Calculated properties

1. TaNbW4Mo2 (P-4m2): HSE06 elastic constant C33 501.6 GPa, elastic constant C44 107.4 GPa, Poisson's ratio (Hill average) 0.309
2. Rh3Cu3S8 (R-3m): PBEsol elastic constant C33 142.8 GPa, elastic constant C44 25.82 GPa, Poisson's ratio (Hill average) 0.390
3. V2W6CN7 (P3m1): PBEsol elastic constant C33 821.5 GPa, elastic constant C44 176.0 GPa, Poisson's ratio (Hill average) 0.260
4. BeCdSe2 (I-42d): PBEsol elastic constant C33 80.40 GPa, elastic constant C44 38.02 GPa, Poisson's ratio (Hill average) 0.305, longitudinal speed of sound in a polycrystal 4.398 km/s, transverse speed of sound in a polycrystal 2.329 km/s, elastic Debye temperature 277.9 K
5. Ag7Al (I4/mmm): PBEsol elastic constant C33 145.7 GPa, elastic constant C44 58.47 GPa, Poisson's ratio (Hill average) 0.359, longitudinal speed of sound in a polycrystal 4.134 km/s, transverse speed of sound in a polycrystal 1.936 km/s, elastic Debye temperature 255.2 K
6. MgRuO3 (P6322): r²SCAN elastic constant C33 492.8 GPa, elastic constant C44 58.52 GPa, highest zone-centre vibration of the computed cell 680.5 cm⁻¹, Poisson's ratio (Hill average) 0.282, longitudinal speed of sound in a polycrystal 6.645 km/s, transverse speed of sound in a polycrystal 3.659 km/s
7. Ta3Nb4C7 (R-3m): PBEsol elastic constant C33 573.8 GPa, elastic constant C44 266.5 GPa, Poisson's ratio (Hill average) 0.220
8. Ga2GeS (I-42d): r²SCAN elastic constant C33 105.4 GPa, elastic constant C44 48.35 GPa, Poisson's ratio (Hill average) 0.261, longitudinal speed of sound in a polycrystal 5.082 km/s, transverse speed of sound in a polycrystal 2.889 km/s, elastic Debye temperature 340.2 K
9. Mg2HfGa5 (I4/mmm): PBEsol elastic constant C33 130.9 GPa, elastic constant C44 19.75 GPa, Poisson's ratio (Hill average) 0.312, longitudinal speed of sound in a polycrystal 4.201 km/s, transverse speed of sound in a polycrystal 2.197 km/s, elastic Debye temperature 283.7 K
10. Mg3LaAl8 (P3m1): HSE06 elastic constant C33 122.8 GPa, elastic constant C44 34.43 GPa, Poisson's ratio (Hill average) 0.280
11. Sc5Ru4Rh (P4/mmm): PBEsol elastic constant C33 265.0 GPa, elastic constant C44 49.22 GPa, Poisson's ratio (Hill average) 0.328, longitudinal speed of sound in a polycrystal 5.557 km/s, transverse speed of sound in a polycrystal 2.809 km/s, elastic Debye temperature 372.7 K
12. La2Ir4InGa3 (P-4m2): BLYP elastic constant C33 156.4 GPa, elastic constant C44 11.08 GPa, Poisson's ratio (Hill average) 0.413
13. Sr4BiP2 (I-42d): HSE06 elastic constant C33 81.01 GPa, elastic constant C44 8.86 GPa, Poisson's ratio (Hill average) 0.353
14. SrMg2InSn (I4mm): PBEsol elastic constant C33 87.71 GPa, elastic constant C44 31.59 GPa, Poisson's ratio (Hill average) 0.222, longitudinal speed of sound in a polycrystal 4.159 km/s, transverse speed of sound in a polycrystal 2.485 km/s, elastic Debye temperature 271.9 K
15. Au5CuBi4 (I4): r²SCAN elastic constant C33 113.2 GPa, elastic constant C44 16.96 GPa, Poisson's ratio (Hill average) 0.380, longitudinal speed of sound in a polycrystal 2.713 km/s, transverse speed of sound in a polycrystal 1.194 km/s, elastic Debye temperature 141.9 K
16. BaMgPtGe2 (I-4m2): PBEsol elastic constant C33 110.1 GPa, elastic constant C44 50.19 GPa, Poisson's ratio (Hill average) 0.261, longitudinal speed of sound in a polycrystal 4.020 km/s, transverse speed of sound in a polycrystal 2.285 km/s, elastic Debye temperature 271.9 K
17. Ra2TeF2 (I4/mmm): PBEsol elastic constant C33 59.97 GPa, elastic constant C44 18.34 GPa, Poisson's ratio (Hill average) 0.290, longitudinal speed of sound in a polycrystal 3.004 km/s, transverse speed of sound in a polycrystal 1.632 km/s, elastic Debye temperature 178.5 K
18. HfZn3Ga3 (R-3m): PBEsol elastic constant C33 155.0 GPa, elastic constant C44 36.49 GPa, Poisson's ratio (Hill average) 0.259, longitudinal speed of sound in a polycrystal 4.435 km/s, transverse speed of sound in a polycrystal 2.528 km/s, elastic Debye temperature 322.7 K
19. HfZrCTe (P-3m1): PBEsol elastic constant C33 287.3 GPa, elastic constant C44 124.5 GPa, Poisson's ratio (Hill average) 0.221, longitudinal speed of sound in a polycrystal 5.450 km/s, transverse speed of sound in a polycrystal 3.264 km/s, elastic Debye temperature 415.4 K
20. In5N4P (R3m): PBEsol elastic constant C33 208.0 GPa, elastic constant C44 32.62 GPa, Poisson's ratio (Hill average) 0.342, Vickers hardness (empirical estimate) 5.996 GPa, longitudinal speed of sound in a polycrystal 5.090 km/s, transverse speed of sound in a polycrystal 2.492 km/s
21. Y4InSe2S (I4/mmm): PBEsol elastic constant C33 201.2 GPa, elastic constant C44 26.66 GPa, highest zone-centre vibration of the computed cell 282.5 cm⁻¹, energy of mixing from Y4InSe3 and Y4InS3 in the I4/mmm structure 1.407 meV/atom, Poisson's ratio (Hill average) 0.265, longitudinal speed of sound in a polycrystal 4.837 km/s
22. La2Pd4InAl (P-3m1): PBEsol elastic constant C33 123.7 GPa, elastic constant C44 34.70 GPa, Poisson's ratio (Hill average) 0.339, longitudinal speed of sound in a polycrystal 4.089 km/s, transverse speed of sound in a polycrystal 2.020 km/s, elastic Debye temperature 245.8 K
23. Zr3In2Ga (P4/mmm): r²SCAN elastic constant C33 160.9 GPa, elastic constant C44 83.59 GPa, Poisson's ratio (Hill average) 0.276, longitudinal speed of sound in a polycrystal 4.824 km/s, transverse speed of sound in a polycrystal 2.683 km/s, elastic Debye temperature 323.2 K
24. TiNb2Zn6 (P6/mmm): PBEsol elastic constant C33 225.2 GPa, elastic constant C44 97.28 GPa, Poisson's ratio (Hill average) 0.234, longitudinal speed of sound in a polycrystal 5.809 km/s, transverse speed of sound in a polycrystal 3.425 km/s, elastic Debye temperature 459.6 K
25. Cs3Rb2AuSb2 (R-3m): PBEsol elastic constant C33 38.21 GPa, elastic constant C44 4.14 GPa, highest zone-centre vibration of the computed cell 165.5 cm⁻¹, Poisson's ratio (Hill average) 0.301, longitudinal speed of sound in a polycrystal 2.222 km/s, transverse speed of sound in a polycrystal 1.185 km/s
26. LaPdAuGe2 (P4/nmm): PBEsol elastic constant C33 164.2 GPa, elastic constant C44 53.49 GPa, Poisson's ratio (Hill average) 0.340, longitudinal speed of sound in a polycrystal 4.153 km/s, transverse speed of sound in a polycrystal 2.047 km/s, elastic Debye temperature 253.7 K
27. BaAg4Zn (P-6m2): PBEsol elastic constant C33 118.0 GPa, elastic constant C44 23.47 GPa, Poisson's ratio (Hill average) 0.340, longitudinal speed of sound in a polycrystal 3.535 km/s, transverse speed of sound in a polycrystal 1.739 km/s, elastic Debye temperature 209.6 K
28. tI32-BaGe3: PBEsol elastic constant C33 110.0 GPa, elastic constant C44 38.39 GPa, Poisson's ratio (Hill average) 0.203, longitudinal speed of sound in a polycrystal 4.065 km/s, transverse speed of sound in a polycrystal 2.481 km/s, elastic Debye temperature 285.1 K; vs lab value: Debye temperature 266 K (polycrystal, calorimetric, normal-state heat capacity)
29. IrO2 (P42/mnm): PBEsol elastic constant C33 666.2 GPa, elastic constant C44 112.1 GPa, Poisson's ratio (Hill average) 0.344
30. Nb5V3C3N5 (P3m1): PBEsol elastic constant C33 822.9 GPa, elastic constant C44 165.8 GPa, Poisson's ratio (Hill average) 0.242
31. Ba2MgGa7 (P-4m2): HSE06 elastic constant C33 81.21 GPa, elastic constant C44 40.03 GPa, Poisson's ratio (Hill average) 0.225
32. Cs2NbCl4Br2 (I4/mmm): PBEsol elastic constant C33 17.17 GPa, elastic constant C44 7.70 GPa, highest zone-centre vibration of the computed cell 312.1 cm⁻¹, Poisson's ratio (Hill average) 0.271, longitudinal speed of sound in a polycrystal 2.291 km/s, transverse speed of sound in a polycrystal 1.284 km/s